{"formula": "Zn5Se4S", "sg": "I-4", "xc": "G0W0 from r²SCAN (with r²SCAN's spin-orbit coupling added)", "calculated direct QP gap (G₀W₀+SOC) [eV]": 2.74, "calculated difference between the direct and fundamental band gaps (G0W0+SOC) [eV]": 0.00}
{"formula": "ScSb3Te6", "sg": "#166", "xc": "r²SCAN+rVV10", "G [GPa]": 19, "E [GPa]": 47}
{"formula": "La2InSb", "sg": "#63", "xc": "r2SCAN", "average volume per atom [Å^3/atom]": 34.8}
{"formula": "LaSc3Nb4(PO4)8(SO4)4", "sg": "#1", "xc": "r²SCANh", "formation energy [eV/atom]": -2.55}
{"formula": "CdNi4O8", "sg": "#166", "case": "(0001) facet", "xc": "r2SCAN", "workfunction [eV]": 5.10}
{"formula": "LaY7O12", "sg": "#15", "xc": "HSE06, of the electrons alone, at long wavelengths", "linear birefringence": 0.002, "refractive index n": 1.894}
{"formula": "ZnCoSi2O6", "sg": "#15", "xc": "r²SCAN+U", "net spin moment [μ_B/atom]": 0.00}
{"formula": "Hg24Zn7TcSe32", "sg": "#121", "xc": "r²SCAN+rVV10", "maximum magnetic moment on an individual atom [μB]": 3.09, "spontaneous magnetization [T]": 0.00, "magnitude of the spin polarisation P at the Fermi energy [%]": 0.00, "energy of the lowest non-ferromagnetic order relative to the ferromagnetic state [meV per magnetic atom]": -11}
{"formula": "La2ZnO4", "sg": "#138", "xc": "r2SCAN", "D_calc [g cm⁻³]": 6.86, "energy above the lowest-energy combination of other phases [meV atom⁻¹]": 56, "crystal binding energy relative to isolated atoms [eV/atom]": 5.99}
{"formula": "NaDySe2", "sg": "#166", "case": "As_{Se}", "xc": "the study of a defect in HSE06 (on r²SCAN+rVV10's structures)", "remark": "4f levels left out", "HSE06 donor charge transition level below the conduction band minimum [eV]": 2.22, "defect acceptor charge transition level (CTL) relative to E_V from the HSE06 hybrid functional [eV]": 0.88, "deepest defect transition level measured from the nearer of the VBM and CBM (HSE06) [eV]": 0.88}
{"formula": "Gd3In", "sg": "#221", "xc": "r2SCAN", "average volume per atom [Å^3/atom]": 29.2}
{"formula": "zirconium tetrafluoride (ZrF4)", "sg": "#14", "xc": "r2SCAN", "average volume per atom [Å^3/atom]": 12.0, "experimental value": "ZrF4 (P42/m): volume = 12.04 Å³/atom (293 K, diffraction)"}